* Al6As5P (Cm): HSE06 theoretical band gap 2.17 eV
* rhombohedral cesium germanium triiodide: mBJ theoretical band gap 1.24 eV [experiment: band gap 1.6 eV]
* SrTe2 (Pa-3), (001) face, slab thickness = 11.9 Å: HSE06@PBE theoretical band gap 2.25 eV
* Al2Ga3P5 (R3m): PBE+D3 theoretical band gap 1.57 eV
* α-germanium monoselenide (Pnma), ultrathin sheet, 3 monolayers: LDA theoretical band gap 0.93 eV [experiment: GeSe (Pnma): band gap 1.26 eV (nanostructure, 4 layers, diffuse reflectance)]
* In4B2As5P (P1): HSE06 (remark: doubtful: the step to a band edge, which was taken from another method's bands, may not hold here) theoretical band gap 0.65 eV
* GeLi2SSe2 (Cc): r²SCAN theoretical band gap 2.04 eV
* 2H-LiNbS2, (10-10) face, slab thickness = 5.8 Å: GGA-PBEsol theoretical band gap 0.15 eV
* barium orthostannate, film, in (001) orientation,, film thickness ~13 Å: GGA-PBEsol theoretical band gap 2.48 eV
* Ge3Si (R3m): LDA theoretical band gap 0.31 eV
* AgAl2Cu2Ni (P4mm), (110) face, slab thickness = 4.3 Å: GGA-PBE theoretical band gap 0.00 eV
* Ge2S5SbSc (P3m1), ultrathin sheet, layer number N = 1: HSE06 theoretical band gap 1.10 eV
* D0a AlCu3, (100) face, slab thickness = 8.5 Å: LDA theoretical band gap 0.00 eV
* cesium triiodide (Pnma): GGA-PBEsol theoretical band gap 1.79 eV [experiment: band gap 1.79 eV (single crystal)]
* GeSi3 (C2/m), (001) face, H-terminated 6.7 Å slab: r²SCAN theoretical band gap 1.90 eV
* 2H-WTe2 (P63/mmc): r2SCAN+rVV10 theoretical band gap 0.91 eV [experiment: WTe2 (1T'): band gap 0.06 eV (monolayer, film, epitaxial, approximate, spin-orbit gap, STS and ARPES)]